We ran DFT (PBEsol) on ZnPt₃O₆ (space group Cmmm) and found that its V/N is 11.1 Å^3/atom.

When Ca₂O₂Cl₃ (space group C2/m) is calculated with DFT (r2SCAN), the V/N is 21.8 Å^3/atom.

When η-Sn₄Au (space group Ccce) (+0.8% equibiaxial strain in (010)) is calculated with hybrid DFT (HSE06), the V/N is 25.5 Å^3/atom. As measured, unstrained Sn4Au (Aea2) has a volume of 24.84 Å³/atom (diffraction).

When InLiSeTe (space group R3m) is calculated with DFT (PBEsol), the V/N is 28.8 Å^3/atom.